Ba2O6SnZr (space group P4/mmm) by HSEsol => computed E_g 5.34 eV [experiment: BaZr0.5Sn0.5O3 (alloy, Pm-3m): band gap 4.2 eV (UV-vis diffuse reflectance at room temperature)]
AlH4Rb (space group I41/amd) by r²SCAN+rVV10 => enthalpy of formation -0.28 eV/atom
KS (space group P-62m) by r2SCAN => computed E_g 1.79 eV
Be2Si2Ti (space group I4/mmm) by PBE => net spin moment 0.00 μ_B/atom
α-quartz-type aluminum phosphate by r2SCAN => enthalpy of formation -2.87 eV/atom [experiment: formation enthalpy -1734 kJ/mol, or -2.995 eV/atom (hexagonal, 298.15 K)]
BaO6PbV2 (space group Fm-3m) by PBE => enthalpy of formation -2.26 eV/atom
HfLiN3Zr (space group R-3m) by r2SCAN => enthalpy of formation -1.59 eV/atom
Fe3O6V (space group P-1) by r²SCAN+U => max. atomic moment 3.91 Bohr magnetons, energy advantage of parallel spin alignment over the best alternative arrangement -195.2 meV per magnetic atom